SnPb5Si2 (No. 156) was studied in PET-OMat-S (machine-learned potential), where its lowest optical phonon at the zone centre (negative if imaginary) equals 16.30 cm⁻¹.
Within r²SCAN, W3Ru8Al (R3m) is found to have a volume of 15 Å³/atom.
wurtzite MgO (P63mc) was studied in r²SCAN, where its elastic constant C33 equals 123.5 GPa, its elastic constant C44 equals 65.77 GPa, its Poisson's ratio (Hill average) equals 0.330, its longitudinal speed of sound in a polycrystal equals 8.111 km/s, its transverse speed of sound in a polycrystal equals 4.086 km/s and its elastic Debye temperature equals 600.4 K. In the lab, MgO (Fm-3m) shows a transverse speed of sound of 6.05 km/s (298 K). In the lab, MgO (periclase, Fm-3m) shows a Debye temperature of 946 K (single crystal). In the lab, MgO (rock salt, Fm-3m) shows a Poisson's ratio of 0.185 (300 K, Hill average of single-crystal constants, ultrasonic pulse) and a longitudinal speed of sound of 9.708 km/s (298 K, Hill average from single-crystal constants, ultrasonic pulse).
Within r²SCAN, Ge2ZrNbO6 (No. 25) is found to have a density of states within about 0.2 eV of the Fermi level of 0.219 states/eV per atom.
ordered Sn0.25Si0.25Ge0.5 (No. 160) (-1.2% uniaxial deformation along [0001]) was studied in GGA-PBEsol, where its volume equals 25 Å³/atom.
ordered NaCl0.6Br0.4 (No. 71) was studied in PET-OMat-S (machine-learned potential) (remark: without LO-TO splitting), where its highest zone-center phonon frequency equals 204 cm-1.
Within vdW-DF-cx, ordered Sn0.25Ge0.75O2 (No. 71) is found to have a calculated smallest direct gap of 0.600 eV.
Within DFT-LDA, FeCo2Ni3 (No. 99) (remark: doubtful: it includes the strain energy of another functional's geometry) is found to have a formation energy of 0.0 eV/atom.
Within TPSS, LaBiAl2O6 (No. 225) (remark: doubtful: it includes the strain energy of another functional's geometry) is found to have a formation energy of -2.8 eV/atom.
LuAlO3 (No. 74) was studied in AM05, where its calculated smallest direct gap equals 4.467 eV.
Within LDA+U, ZnTiO3 (No. 33) (-1.5% (001) biaxial strain) is found to have a calculated smallest direct gap of 3.259 eV. In experiments on unstrained ZnTiO3 (R-3), the band gap is 3.1 eV.
Within PBE+D3(BJ), W3MoSe5Te3 (Pm) is found to have a volume of 21 Å³/atom.
Within r²SCAN, ScTlSe2 (No. 166) (remark: without LO-TO splitting) is found to have a highest zone-center phonon frequency of 266 cm-1.
α-Bi2SeO5 (Aem2) (+1.6% biaxial strain in the (001) plane, other dimensions held) was studied in PBE+D3(BJ), where its mean distance to the nearest neighbour equals 1.955 Å, its shortest distance from Se to its first shell of neighbours equals 1.712 Å and its longest distance from Se to its first shell of neighbours equals 1.750 Å.
Within GGA-PBE, Pb3ZrHf2O9 (No. 38) is found to have a mean electron effective mass of 0.32 m_e.
ordered ZnS0.2Te0.8 (No. 160) was studied in GGA-PBEsol, where its volume equals 26 Å³/atom.
Within r²SCAN, ordered Si0.125Ge0.875 (No. 25) (+2.25% [100]/[010] shear strain) (remark: without LO-TO splitting) is found to have a highest zone-center phonon frequency of 397 cm-1.
La2CuSnO6 (No. 148) was studied in SevenNet-l3i5 (machine-learned potential), where its lowest optical phonon at the zone centre (negative if imaginary) equals -42.62 cm⁻¹.
Within PET-OMat-S+D3(BJ) (machine-learned potential), Al2NP (No. 160) (remark: without LO-TO splitting) is found to have a highest zone-center phonon frequency of 650 cm-1.
PbY2ZrO6 (No. 121) was studied in GGA-PBE (remark: doubtful), where its mean electron effective mass equals 1.50 m_e.
Within PET-OMat-S+D3(BJ) (machine-learned potential), ordered In0.75Ga0.25Se (No. 8) (+1.2% uniaxial deformation along [010]) (remark: without LO-TO splitting) is found to have a highest zone-center phonon frequency of 248 cm-1.
Within MACE-MPA-0 (machine-learned potential), LiAlCr4S8 (No. 216) (remark: without LO-TO splitting) is found to have a highest zone-center phonon frequency of 397 cm-1.
TiO2 (No. 137) was studied in r2SCANh, where its calculated smallest direct gap equals 3.781 eV. Experimentally, TiO2 (anatase, I41/amd) has a smallest direct gap of 3.98 eV (experiment quoted from earlier work).
Ruddlesden–Popper Sr3Ru2O7 (No. 139) was studied in rev-vdW-DF2 (remark: doubtful: it includes the strain energy of another functional's geometry), where its formation energy equals -2.2 eV/atom.